LaAuIn5 (space group P4/mmm) / HSE06 / near-Fermi-level density of states (DOS, window half-width ≈ 0.2 eV) 0.334 states/eV per atom / VRH shear modulus G 26.62 GPa / VRH-averaged elastic modulus E 69.55 GPa / elastic modulus C11 102.9 GPa / elastic modulus C12 27.46 GPa / elastic modulus C13 43.86 GPa
Pt2CuZn (space group I4/mmm) / HSE06 / near-Fermi-level density of states (DOS, window half-width ≈ 0.2 eV) 0.252 states/eV per atom / average band velocity magnitude at E_F 11.06 10⁵ m/s
Zr4AgCu (space group P4/mmm) / LDA / near-Fermi-level density of states (DOS, window half-width ≈ 0.2 eV) 0.701 states/eV per atom
tetragonal Hf₃Zn₂In (space group P4/mmm) / optB88-vdW / near-Fermi-level density of states (DOS, window half-width ≈ 0.2 eV) 0.779 states/eV per atom
CaMg3Au4 (space group P4/mmm) / r2SCAN+D3(BJ)+SOC / near-Fermi-level density of states (DOS, window half-width ≈ 0.2 eV) 0.306 states/eV per atom
epsilon1-Cu₃Ge, (001) plane strained biaxially by +0.75% / PBEsol / near-Fermi-level density of states (DOS, window half-width ≈ 0.2 eV) 0.271 states/eV per atom / energy relative to the unstrained structure 0.678 meV/atom / mean in-plane stress σ_∥ (positive = tensile) 1.315 GPa
cubic YLaInSn (space group F4̄3m), cell parameters taken from CaLaInSn / HSE06 / near-Fermi-level density of states (DOS, window half-width ≈ 0.2 eV) 0.632 states/eV per atom / average band velocity magnitude at E_F 5.276 10⁵ m/s
cubic Ti₆ZnGa (space group Pm3̄) / rVV10 / near-Fermi-level density of states (DOS, window half-width ≈ 0.2 eV) 0.870 states/eV per atom
trigonal SnPt₂Se₆ (space group P3̄m1), +1.5% (0001) biaxial strain, out-of-plane dimension fixed / HSE06+D3(BJ) / near-Fermi-level density of states (DOS, window half-width ≈ 0.2 eV) 0.082 states/eV per atom / energy relative to the unstrained structure 6.813 meV/atom / mean in-plane stress σ_∥ (positive = tensile) 3.325 GPa
hexagonal YPd₂Al₃ (space group P6/mmm), (101̄0) plane strained biaxially by -1.5% / v2-sregTM / near-Fermi-level density of states (DOS, window half-width ≈ 0.2 eV) 0.424 states/eV per atom
rhombohedral TiN (space group R3m) / r2SCAN-L / near-Fermi-level density of states (DOS, window half-width ≈ 0.2 eV) 0.204 states/eV per atom / average band velocity magnitude at E_F 2.516 10⁵ m/s
hexagonal VO₃ (space group P6₃22) / r2SCAN / near-Fermi-level density of states (DOS, window half-width ≈ 0.2 eV) 0.321 states/eV per atom / spin polarization around the Fermi energy -100 % / maximum local spin moment 0.422 Bohr magnetons
rhombohedral K₂MoBr₆ (space group R3̄) / PBEsol / near-Fermi-level density of states (DOS, window half-width ≈ 0.2 eV) 0.546 states/eV per atom / spin polarization around the Fermi energy 100 % / maximum local spin moment 1.950 Bohr magnetons
TiRuPdGa (space group I-4m2), on the lattice of ZrRuPdGa / r2SCAN / near-Fermi-level density of states (DOS, window half-width ≈ 0.2 eV) 0.335 states/eV per atom / average band velocity magnitude at E_F 5.491 10⁵ m/s / free-carrier plasma energy averaged over all directions 4.177 eV / in-plane Drude plasma frequency 1.385 eV / intraband plasma energy for polarisation parallel to the c axis 6.965 eV / ρ × λ (directional average) 16.54 10⁻¹⁶ Ω m²
trigonal BaSrZn₂Si₂ (space group P3̄m1) / HSE06 (remark: doubtful: the k-mesh, or the interpolation on it, may be too coarse) / near-Fermi-level density of states (DOS, window half-width ≈ 0.2 eV) 0.145 states/eV per atom
rhombohedral PtNi (space group R3̄m), (112̄0) plane strained biaxially by -1% / LDA / near-Fermi-level density of states (DOS, window half-width ≈ 0.2 eV) 1.646 states/eV per atom / average band velocity magnitude at E_F 3.115 10⁵ m/s / spin polarization around the Fermi energy -56.30 % / maximum local spin moment 0.718 Bohr magnetons / energy relative to the unstrained structure 3.680 meV/atom / mean in-plane stress σ_∥ (positive = tensile) -4.572 GPa [experimental value: unstrained Ni0.5Pt0.5 (alloy, Fm-3m): ordered moment 0.28 μB (for Ni, magnetic diffuse neutron scattering)]
tetragonal Ir₂ZnSi (space group P4/mmm) / HSE06 / near-Fermi-level density of states (DOS, window half-width ≈ 0.2 eV) 0.262 states/eV per atom / VRH shear modulus G 96.25 GPa / VRH-averaged elastic modulus E 254.0 GPa / elastic modulus C11 470.1 GPa / elastic modulus C12 125.3 GPa / elastic modulus C13 179.1 GPa
BaZnGe (space group P63/mmc), +2.4% biaxial strain in the (0001) plane / rMGGAC / near-Fermi-level density of states (DOS, window half-width ≈ 0.2 eV) 0.104 states/eV per atom
tetragonal MoRuHg (space group I4mm), cell parameters taken from MoRuAu / optB88-vdW / near-Fermi-level density of states (DOS, window half-width ≈ 0.2 eV) 0.648 states/eV per atom / average band velocity magnitude at E_F 3.279 10⁵ m/s
hexagonal Ta₂HfB₆ (space group P6/mmm), cell parameters taken from Ta₂NbB₆ / LDA (VWN) / near-Fermi-level density of states (DOS, window half-width ≈ 0.2 eV) 0.245 states/eV per atom
monoclinic BaAs₂ (space group P2₁/m), cell parameters taken from CaAs₂ / PBEsol (remark: doubtful: a control may not isolate what it is meant to, or may not be quite as described) / near-Fermi-level density of states (DOS, window half-width ≈ 0.2 eV) 0.183 states/eV per atom
monoclinic Ti₂NbC₂ (space group C2/c) / TM / near-Fermi-level density of states (DOS, window half-width ≈ 0.2 eV) 0.490 states/eV per atom
ε-Ti2N (space group P42/mnm), -2% biaxial strain in the (110) plane / HSE06 / near-Fermi-level density of states (DOS, window half-width ≈ 0.2 eV) 0.333 states/eV per atom / energy relative to the unstrained structure 16.64 meV/atom / mean in-plane stress σ_∥ (positive = tensile) -11.61 GPa
IrPt (space group Pmma), on the lattice of CoPt / HSE06 / near-Fermi-level density of states (DOS, window half-width ≈ 0.2 eV) 0.996 states/eV per atom